Calculated properties

coesite (SiO2) (space group C2/c, no. 15) | r2SCAN | unit-cell edge length a 7.149 Å | lattice constant b 12.40 Å | unit-cell parameter c 7.137 Å | crystallographic density D_x 2.899 g/cc | average nearest-neighbor distance 1.611 Å | β (conventional cell) 119.5 °; vs lab value: a = 7.146, b = 12.392, c = 7.178 Å (single crystal, single-crystal X-ray diffraction, on the paper's own axes), density 2.62 g/cm³ (low moganite, 298 K, crystallographic)
CsThS2F (space group P21/m) | HSE06 | ΔH_f -2.53 eV atom⁻¹
Sc2NO(001) (space group C2/c, no. 15), 4.4 Å slab | PBEsol | near-Fermi-level density of states (DOS, window half-width ≈ 0.2 eV) 0.457 states/eV per atom
Nb4Mo5 (space group P-3m1, no. 164), neutral molybdenum vacancy (next to 1 Mo and 7 Nb), 36 atoms per supercell | PBEsol | near-Fermi-level density of states (DOS, window half-width ≈ 0.4 eV) 0.635 states/eV per atom